crystal & symmetry & case & theory & result & experiment \\
\hline
GaAlZnO$_{4}$ & Imma & - & DFT (PBEsol) & mean atomic volume 10 Å³/atom & - \\
MnFe2CuN & P4/mmm & - & MACE-MPA-0 (machine-learned potential) & B$_{0}$ 175 GPa & - \\
Sc3HfGa2C2 & P3m1 & - & DFT (PBEsol) & mean atomic volume 16 Å³/atom & - \\
W$_{2}$Nb$_{2}$CN$_{3}$ & Pmm2 & in the unit cell of V$_{2}$W$_{2}$CN$_{3}$ & hybrid DFT (HSE06) & average DOS within approximately ±0.2 eV of the Fermi level 0.201 states/eV per atom & - \\
rubidium dichloroiodate & P6$_{3}$/mmc & - & DFT (PBEsol) & elastic constant C$_{44}$ -0.16 GPa & - \\
BiZn$_{3}$I$_{3}$ & Pm & - & PET-OMAD-S (machine-learned potential) & mean atomic volume 35 Å³/atom & - \\
RhAg$_{2}$RbF$_{6}$ & R-3 & (11-20) in-plane biaxial strain of +1.6%, no out-of-plane cell relaxation & DFT (r2SCAN) & static k value 6 & - \\
NiSi2 & I4/mcm & - & DFT (PBEsol) & average DOS within approximately ±0.2 eV of the Fermi level 0.299 states/eV per atom; direction-averaged Drude plasma frequency 5.247 eV; Drude plasma frequency for light polarized in the basal plane 5.539 eV; ω$_{p}$ ∥ c 4.610 eV; direction-averaged resistivity scaling figure of merit (ρ$_{0λ}$) 13.11 10⁻¹⁶ Ω m²; in-plane ρλ product 12.01 10⁻¹⁶ Ω m² & NiSi2 (Fm-3m): plasma energy 4.6 eV (Drude fit to optical constants); NiSi2 (Fm-3m): plasma energy 4.6 eV \\
TlVF$_{3}$ & Pm-3m & - & DFT (PBEsol) & heat of formation -2.1 eV/atom & - \\
Rh$_{2}$ZrSc & Fm-3m & - & DFT (r2SCAN) & average DOS within approximately ±0.2 eV of the Fermi level 0.767 states/eV per atom; avg. Fermi velocity v$_{F}$ 4.501 10⁵ m/s & - \\
ordered In$_{0.25}$Ga$_{0.75}$As & R3m & - & DFT (PBEsol) & heat of formation -0.3 eV/atom & - \\
TaK$_{3}$Te$_{4}$ & I-43m & - & mBJ & CBM effective mass 1.08 m₀ & - \\